DFT results

We ran PBEsol on Ba2Ag2SeTeF2 in P4mm (+3% biaxial strain in the (100) plane, other dimensions held) (remark: without LO-TO splitting) and found that its highest zone-center phonon is 234 cm-1.
We ran PBEsol on K<sub>5</sub>AuBr<sub>4</sub> in C2/m, #12 and found that its volume is 35.4 Å³/atom.
When Cd6Te5Se in Cm is calculated with PBEsol, the formation energy is -0.40 eV/atom.
We ran r2SCAN on NiAs-type TiS (-1.2% uniaxial strain along [1-100]) (remark: without LO-TO splitting) and found that its highest zone-center phonon is 347 cm-1.
We ran PBEsol on ordered Cu<sub>2</sub>Sn<sub>0.5</sub>Ge<sub>0.5</sub>S<sub>3</sub> in Cm, #8 and found that its shear modulus (Hill average) is 31.69 GPa, its Young's modulus (Hill average) is 84.21 GPa, its highest zone-centre vibration of the computed cell is 368.6 cm⁻¹, its energy of mixing from Cu2GeS3 and Cu2SnS3 in the Imm2 structure is 3.175 meV/atom, its Poisson's ratio (Hill average) is 0.329 and its longitudinal speed of sound in a polycrystal is 5.132 km/s.
When SrCaSi in P4<sub>2</sub>/mmc, #131 is calculated with rSCAN, the calculated band gap is 0.30 eV.
We ran r2SCAN on Cu5InP in P4/mmm and found that its resistivity from phonons at 300 K (in the basal plane) is 9.537 μΩ cm, its resistivity from phonons at 300 K (along c) is 11.58 μΩ cm, its electron-phonon coupling constant λ is 0.311 and its electrons' mean free path at 300 K is 12.67 nm.
We ran r2SCAN on SrScZn4 in Pmmm and found that its volume is 20.2 Å³/atom.
When VGaF<sub>3</sub> in Pm-3m, #221 is calculated with PBEsol+SOC, the magnetic moment is 0.00 μB/atom.
We ran rev-vdW-DF2 on AlWN<sub>3</sub> in P2<sub>1</sub>/m, #11 and found that its calculated band gap is 1.64 eV.
When orthorhombic perovskite KNbO<sub>3</sub> is calculated with WC, the volume is 12.8 Å³/atom. Experiment gives KNbO3 (Amm2) a volume of 12.94 Å³/atom (diffraction).
When YScAg<sub>4</sub> in C2/m, #12 is calculated with vdW-DF-cx, the volume is 19.3 Å³/atom.